How well do first-principles methods describe BaCrP2O7 (P-1)?

Volume
- calculated, HSE06 hybrid DFT: 13.39 Å³/atom
- calculated, r²SCAN+U: 13.21 Å³/atom
- calculated, GGA-PBEsol: 13.18 Å³/atom
- calculated, SevenNet-0 (machine-learned potential): 13.76 Å³/atom
- calculated, r2SCAN meta-GGA: 13.15 Å³/atom
- experiment: 13.11 Å³/atom (diffraction)